{"formula": "NbCoMo4", "sg": "Cmmm, orthorhombic", "xc": "SevenNet-l3i5 (machine-learned potential)", "shear modulus (Hill average) [GPa]": 51.48, "Young's modulus (Hill average) [GPa]": 144.2, "Poisson's ratio (Hill average)": 0.400, "longitudinal speed of sound in a polycrystal [km/s]": 5.711, "transverse speed of sound in a polycrystal [km/s]": 2.330, "elastic Debye temperature [K]": 314.1}
{"formula": "Al5PAs3Sb", "sg": "Imm2, orthorhombic", "xc": "PET-MAD-S 1.6+D3(BJ) (machine-learned potential)", "shear modulus (Hill average) [GPa]": 38.10, "Young's modulus (Hill average) [GPa]": 96.28, "Poisson's ratio (Hill average)": 0.264, "Vickers hardness (empirical estimate) [GPa]": 5.753, "longitudinal speed of sound in a polycrystal [km/s]": 5.699, "transverse speed of sound in a polycrystal [km/s]": 3.229}
{"formula": "Ti6In2O", "sg": "P4/mmm, tetragonal", "xc": "MACE-MPA-0 (machine-learned potential)", "shear modulus (Hill average) [GPa]": 51.04, "Young's modulus (Hill average) [GPa]": 134.8, "elastic constant C11 [GPa]": 168.7, "elastic constant C12 [GPa]": 102.2, "elastic constant C13 [GPa]": 110.9, "elastic constant C33 [GPa]": 145.7}
{"formula": "CsBiIn2Br6", "sg": "R3, rhombohedral", "xc": "PET-OMat-S (machine-learned potential)", "shear modulus (Hill average) [GPa]": 1.94, "Young's modulus (Hill average) [GPa]": 5.50, "elastic constant C11 [GPa]": 13.34, "elastic constant C12 [GPa]": 11.38, "elastic constant C13 [GPa]": 8.86, "elastic constant C33 [GPa]": 13.42}
{"formula": "HfRuC", "sg": "P-62m, hexagonal", "xc": "PET-OMAD-S (machine-learned potential)", "shear modulus (Hill average) [GPa]": 156.0, "Young's modulus (Hill average) [GPa]": 392.1, "elastic constant C11 [GPa]": 471.3, "elastic constant C12 [GPa]": 151.9, "elastic constant C13 [GPa]": 182.8, "elastic constant C33 [GPa]": 440.4}
{"formula": "Li3BrICl", "sg": "Cc", "xc": "DFT-PBEsol", "shear modulus (Hill average) [GPa]": 6.23, "Young's modulus (Hill average) [GPa]": 16.98, "highest zone-centre vibration of the computed cell [cm⁻¹]": 369.9, "energy of mixing from Li3BrI2 and Li3BrCl2 in the Imm2 structure [meV/atom]": 6.110, "Poisson's ratio (Hill average)": 0.362, "longitudinal speed of sound in a polycrystal [km/s]": 3.151}
{"formula": "Cd6ZnS7", "sg": "R3m", "xc": "Stillinger-Weber (force field)", "shear modulus (Hill average) [GPa]": 41.22, "Young's modulus (Hill average) [GPa]": 102.5, "elastic constant C11 [GPa]": 125.5, "elastic constant C12 [GPa]": 38.41, "elastic constant C13 [GPa]": 35.40, "elastic constant C33 [GPa]": 128.5}
{"formula": "CsRbK2Cd4As4", "sg": "C2/m, monoclinic", "xc": "PET-OMAD-S (machine-learned potential)", "shear modulus (Hill average) [GPa]": 17.48, "Young's modulus (Hill average) [GPa]": 43.33, "highest zone-centre vibration of the computed cell [cm⁻¹]": 199.6, "energy of mixing from RbKCd2As2 and CsKCd2As2 in the P-3m1 structure [meV/atom]": 1.805, "Poisson's ratio (Hill average)": 0.239, "longitudinal speed of sound in a polycrystal [km/s]": 3.314}
{"formula": "Ca3Zr2TiN6", "sg": "C2/m, monoclinic", "xc": "MACE-MPA-0 (machine-learned potential)", "shear modulus (Hill average) [GPa]": 113.0, "Young's modulus (Hill average) [GPa]": 274.3, "Poisson's ratio (Hill average)": 0.213, "longitudinal speed of sound in a polycrystal [km/s]": 8.156, "transverse speed of sound in a polycrystal [km/s]": 4.924, "elastic Debye temperature [K]": 691.1}
{"formula": "Cs2Rb2AuI2Br", "sg": "Cmmm, orthorhombic", "xc": "PET-MAD-S 1.6+D3(BJ) (machine-learned potential)", "shear modulus (Hill average) [GPa]": 5.77, "Young's modulus (Hill average) [GPa]": 14.70, "highest zone-centre vibration of the computed cell [cm⁻¹]": 92.23, "energy of mixing from Cs2Rb2AuBr3 and Cs2Rb2AuI3 in the Cmmm structure [meV/atom]": 7.801, "Poisson's ratio (Hill average)": 0.274, "longitudinal speed of sound in a polycrystal [km/s]": 2.117}
{"formula": "HfPdCu4", "sg": "F-43m", "xc": "PET-OMat-S (machine-learned potential)", "shear modulus (Hill average) [GPa]": 57.44, "Young's modulus (Hill average) [GPa]": 153.0, "elastic constant C11 [GPa]": 228.8, "elastic constant C12 [GPa]": 112.8, "elastic constant C44 [GPa]": 57.08, "Poisson's ratio (Hill average)": 0.332}
{"formula": "Ge4SSeTe2", "sg": "R3m, rhombohedral", "xc": "DFT-PBEsol", "shear modulus (Hill average) [GPa]": 28.43, "Young's modulus (Hill average) [GPa]": 70.99, "elastic constant C11 [GPa]": 111.5, "elastic constant C12 [GPa]": 25.92, "elastic constant C13 [GPa]": 28.31}
{"formula": "Sc3CoAl3Ge2", "sg": "P-62m, hexagonal", "xc": "SevenNet-l3i5 (machine-learned potential)", "shear modulus (Hill average) [GPa]": 45.47, "Young's modulus (Hill average) [GPa]": 119.1, "elastic constant C11 [GPa]": 159.8, "elastic constant C12 [GPa]": 75.07, "elastic constant C13 [GPa]": 78.38, "elastic constant C33 [GPa]": 154.0}
{"formula": "CaCo2SiSb", "sg": "I4mm, tetragonal", "xc": "MACE-MPA-0 (machine-learned potential)", "shear modulus (Hill average) [GPa]": 46.24, "Young's modulus (Hill average) [GPa]": 116.5, "elastic constant C11 [GPa]": 147.3, "elastic constant C12 [GPa]": 46.73, "elastic constant C13 [GPa]": 57.55, "elastic constant C33 [GPa]": 113.5}
{"formula": "Sr3MoO6", "sg": "C2/m", "xc": "DFT-PBEsol", "shear modulus (Hill average) [GPa]": 34.78, "Young's modulus (Hill average) [GPa]": 94.54, "Poisson's ratio (Hill average)": 0.359, "longitudinal speed of sound in a polycrystal [km/s]": 5.536, "transverse speed of sound in a polycrystal [km/s]": 2.596}
{"formula": "BaSrSnGe", "sg": "Amm2, orthorhombic", "xc": "PET-OMat-S (machine-learned potential)", "shear modulus (Hill average) [GPa]": 17.13, "Young's modulus (Hill average) [GPa]": 43.26, "Poisson's ratio (Hill average)": 0.263, "longitudinal speed of sound in a polycrystal [km/s]": 3.292, "transverse speed of sound in a polycrystal [km/s]": 1.867, "elastic Debye temperature [K]": 188.7}
{"formula": "Mg2Cu3Zn3", "sg": "Amm2, orthorhombic", "xc": "PET-MAD-S 1.6 (machine-learned potential)", "shear modulus (Hill average) [GPa]": 44.59, "Young's modulus (Hill average) [GPa]": 114.5, "Poisson's ratio (Hill average)": 0.284, "longitudinal speed of sound in a polycrystal [km/s]": 4.820, "transverse speed of sound in a polycrystal [km/s]": 2.650, "elastic Debye temperature [K]": 362.9}
{"formula": "Ti2TaBi", "sg": "P4/mmm, tetragonal", "xc": "PET-OMAD-S (machine-learned potential)", "shear modulus (Hill average) [GPa]": 39.61, "Young's modulus (Hill average) [GPa]": 106.4, "elastic constant C11 [GPa]": 155.1, "elastic constant C12 [GPa]": 111.0, "elastic constant C13 [GPa]": 79.98, "elastic constant C33 [GPa]": 167.9}
{"formula": "RuNO2F6", "sg": "Cmmm, orthorhombic", "xc": "HSE06+D3(BJ)", "shear modulus (Hill average) [GPa]": 8.58, "Young's modulus (Hill average) [GPa]": 21.67, "largest spin moment on one atom [μB]": 1.885, "Poisson's ratio (Hill average)": 0.263}
{"formula": "NaGaSiO4", "sg": "I-4, tetragonal", "xc": "PET-OMAD-S (machine-learned potential)", "shear modulus (Hill average) [GPa]": 25.65, "Young's modulus (Hill average) [GPa]": 65.81, "elastic constant C11 [GPa]": 92.27, "elastic constant C12 [GPa]": 31.09, "elastic constant C13 [GPa]": 40.42, "elastic constant C33 [GPa]": 56.10}
{"formula": "PtNi4Al5", "sg": "P4/mmm, tetragonal", "xc": "PET-OMat-S (machine-learned potential)", "shear modulus (Hill average) [GPa]": 61.62, "Young's modulus (Hill average) [GPa]": 164.2, "elastic constant C11 [GPa]": 198.1, "elastic constant C12 [GPa]": 142.8, "elastic constant C13 [GPa]": 146.5, "elastic constant C33 [GPa]": 202.3, "observed": "PtNi4Al5 (alloy, Pm-3m): Young's modulus 184 GPa (scanning acoustic microscopy and depth-sensing indentation)"}
{"formula": "Hg5Zn2Se7", "sg": "I-4m2, tetragonal", "xc": "PET-OMat-S (machine-learned potential)", "shear modulus (Hill average) [GPa]": 16.76, "Young's modulus (Hill average) [GPa]": 44.66, "elastic constant C11 [GPa]": 70.22, "elastic constant C12 [GPa]": 22.61, "elastic constant C13 [GPa]": 38.94, "elastic constant C33 [GPa]": 58.25}
{"formula": "Sc2O2S", "sg": "P-3m1, trigonal", "xc": "MACE-MPA-0 (machine-learned potential)", "shear modulus (Hill average) [GPa]": 74.18, "Young's modulus (Hill average) [GPa]": 186.8, "elastic constant C11 [GPa]": 227.3, "elastic constant C12 [GPa]": 89.70, "elastic constant C13 [GPa]": 76.54, "elastic constant C33 [GPa]": 224.8}
{"formula": "La2CdCu", "sg": "Amm2, orthorhombic", "xc": "PET-OMat-S (machine-learned potential)", "shear modulus (Hill average) [GPa]": 12.87, "Young's modulus (Hill average) [GPa]": 35.02, "Poisson's ratio (Hill average)": 0.361, "longitudinal speed of sound in a polycrystal [km/s]": 2.963, "transverse speed of sound in a polycrystal [km/s]": 1.382, "elastic Debye temperature [K]": 152.6}